Calculated properties

## 10H-CSi in No. 156, +3.6% uniaxial strain parallel to [1-100]
PET-MAD-S 1.6 (machine-learned potential) results
volume per atom: 10.6 Å3/atom
experiment: unstrained CSi (P3m1): volume = 10.34 Å³/atom (diffraction)

## FeGa4 in Im-3m
DFT (LDA) results
remark: doubtful
density of states within about 0.4 eV of the Fermi energy: 0.717 states/eV per atom
maximum zone-centre vibrational frequency of the computational cell: 352.4 1/cm

## hexagonal Co6Ge6Y in No. 191
PET-OMat-S (machine-learned potential) results
volume per atom: 13.6 Å3/atom

## orthorhombic CsF5Mn in No. 26
PBE+U results
maximum site-projected spin moment: 2.960 Bohr magnetons

## CaHfAu10 in P6/mmm
DFT-PBEsol results
density of states within about 0.4 eV of the Fermi energy: 0.472 states/eV per atom

## rutile F2Mg in No. 136
PBE+U results
volume per atom: 11.3 Å3/atom
experiment: volume = 10.73 Å³/atom (diffraction)

## tetragonal Pb4SSe4Zn in No. 107
rev-vdW-DF2 results
E_form: -0.51 eV/atom

## trigonal ordered CdS0.5Te0.5 in No. 156, (0001) plane strained biaxially by +2%
DFT-r2SCAN results
E(ε) − E(0): 5.797 meV per atom
avg. in-plane stress (+ = tension): 1.507 GPa

## MnCo4B2Si in I4/mcm
DFT-PBE results
total magnetic moment per atom: 0.56 μ_B/atom

## monoclinic S4Tl2ZnZr in No. 12
DFT-PBE results
avg. NN distance at the Zr site (6 neighbors): 2.593 Å

## monoclinic Cu3FeNi2O6 in No. 12
PBE+U results
maximum site-projected spin moment: 4.210 Bohr magnetons

## hexagonal ReS8V2W in No. 187
PBE+rVV10L results
total magnetic moment per atom: 0.12 μ_B/atom

## In2Ga2P3As in R3m
rSCAN results
calculated smallest direct gap: 0.617 eV

## monoclinic ordered Si2.5Ge0.5N4 in No. 6, +3% equibiaxial strain in (001), other strain components zero
DFT-PBE results
hole effective mass m_h* harmonically averaged over directions: 1.089 m₀
E(ε) − E(0): 30.53 meV per atom
avg. in-plane stress (+ = tension): 14.18 GPa

## tetragonal O3SnSr in No. 127, (001) plane strained biaxially by -2.25%
MACE-MPA-0+D3(BJ) (machine-learned potential) results
volume per atom: 13.1 Å3/atom
experiment: unstrained O3SnSr (Pnma): volume = 13.07 Å³/atom (diffraction)

## MgCdHgS3 in P3m1
PET-MAD-S 1.6 (machine-learned potential) results
E_form: -0.90 eV/atom